Calculated properties

Q: What does optPBE-vdW give for Ni2Cu7 (Immm)?
A: The DOS within ~0.2 eV of E_F is 0.676 states/eV per atom.

Experimentally, unstrained MgTe (P63mc) has a volume of 32.42 Å³/atom (diffraction).
Task: estimate the HSE06 result for NiAs-type MgTe (P63/mmc) (+1.5% biaxial strain in the (0001) plane).
Answer: volume 26.6 A^3/atom

Task: estimate the PBEsol+DMFT result for Ca3PtPd8 (R-3m).
Answer: max. long-lived d moment (PM state) 0.049 μ_B, largest instantaneous d-electron local moment 0.597 μ_B and quasiparticle mass enhancement 1.039

Task: estimate the PBEsol result for wurtzite-stannite MgCu2SiSe4 (-1% strain applied along the [010] axis).
Answer: directional harmonic mean hole mass ⟨1/m_h*⟩⁻¹ 0.380 m_e, strain energy 0.456 meV atom⁻¹ and uniaxial stress σ (positive in tension) -0.634 GPa

Task: estimate the r²SCAN result for TiRhPtCu (Pmmm) (P = 3 GPa).
Answer: calculated E_g 0.00 eV

Task: estimate the LDA result for hexagonal tantalum diboride.
Answer: DOS within ~0.4 eV of E_F 0.328 states/eV per atom

As measured, unstrained CaO (Fm-3m) has a volume of 13.97 Å³/atom (293 K, diffraction).
Q: What does PBEsol give for rocksalt calcium oxide (Fm-3m) (+2.4% strain applied along the [110] axis)?
A: The volume is 13.7 A^3/atom.

Task: estimate the BEEF-vdW result for Sc5Mn4Pd (P4/mmm) (remark: doubtful: it includes the strain energy of another functional's geometry).
Answer: ΔH_f -0.13 eV atom⁻¹